{"compound": "copper scandium aluminum oxide Cu₂ScAlO₄", "space_group": "P3̄m1", "method": "DFT (PBE)", "static k value": 12}
{"compound": "Al₂GaAsSb₂", "space_group": "P3m1", "system": "biaxially strained by -2.25% in the (0001) plane, cell otherwise fixed", "method": "GW (G₀W₀@PBE)", "calculated bandgap energy [eV]": 0.9}
{"compound": "tantalum chromium silicide TaCr₃Si₄", "space_group": "R3", "method": "DFT (PBEsol)", "density of states within about 0.2 eV of the Fermi energy [states/eV per atom]": 0.875}
{"compound": "Hf₂CN", "space_group": "P4/mmm", "system": "(001)-plane biaxial strain: -1.6%", "method": "DFT (PBE)", "remark": "without LO-TO splitting", "top zone-centre optical mode [cm⁻¹]": 574}
{"compound": "indium gallium nitride InGaN₂", "space_group": "R3m", "system": "(0001)-plane biaxial strain: +0.75%", "method": "GLLB-SC", "calculated bandgap energy [eV]": 0.9, "experimental value": "In0.5Ga0.5N (alloy, wurtzite, P63mc): band gap = 1.75 eV (film, 295 K, optical absorption)"}
{"compound": "cubic BaPbO3", "space_group": "Pm-3m", "method": "DFT (PBEsol)", "isotropic aggregate VP [km s⁻¹]": 4.952, "transverse sound velocity vt of the polycrystalline aggregate [km s⁻¹]": 2.839, "elastic-constant Debye temperature TD [K]": 373.9, "experimental value": "BaPbO3 (phase not stated): Debye temperature = 166 K (oxygen-deficient, n-type)"}
{"compound": "lutetium yttrium nickel antimonide LuY₂Ni₃Sb₃", "space_group": "P3m1", "system": "uniaxial strain ∥ [112̄0]: -1%", "method": "DFT (PBE)", "mean atomic volume [A^3/atom]": 21}
{"compound": "SnGeTe₂", "system": "two-dimensional crystal, biaxial in-plane strain ε = +1%", "method": "DFT-LDA", "remark": "doubtful", "ionisation energy [eV]": 4.2}
{"compound": "cobalt nickel silicide CoNiSi₄", "space_group": "R3̄m", "system": "uniaxial strain ∥ [0001]: -1.6%", "method": "DFT (PBE)", "calculated bandgap energy [eV]": 0.0}
{"compound": "Cd₈Se₃Te₅", "space_group": "Pm", "system": "Pm-type order, 50% pairs of dissimilar atoms", "method": "MACE-MPA-0 (machine-learned potential)", "formation energy per atom [eV/atom]": -0.5}
{"compound": "TlHgAsCl", "space_group": "P3m1", "system": "under 2 GPa", "method": "r2SCAN meta-GGA", "remark": "doubtful", "density of states within about 0.2 eV of the Fermi energy [states/eV per atom]": 0.175, "Fermi velocity averaged over the Fermi surface [10⁵ m/s]": 9.250}
{"compound": "YInGa2N4", "space_group": "Pmmm", "system": "at 10 GPa", "method": "PW91", "remark": "doubtful", "density of states within about 0.2 eV of the Fermi energy [states/eV per atom]": 0.104}
{"compound": "HfSiC₂", "space_group": "P6₃mc", "method": "DFT (PBEsol)", "remark": "without LO-TO splitting", "top zone-centre optical mode [cm⁻¹]": 839}
{"compound": "ScGaAlN3", "space_group": "P3m1", "method": "DFT (PBEsol)", "unit-cell parameter a [Å]": 3.023, "c-axis length [Å]": 7.320, "density ρ [g/cm3]": 5.266, "mean NN distance [Å]": 2.106}
{"compound": "Ba-Re-Bi compound BaReBi₂", "space_group": "I4̄m2", "method": "DFT (PBE)", "density of states within about 0.2 eV of the Fermi energy [states/eV per atom]": 0.818}
{"compound": "potassium iron hafnium oxide KFeHf₂O₆", "space_group": "Amm2", "method": "DFT (PBEsol)", "remark": "not the ground state", "formation energy per atom [eV/atom]": -2.5}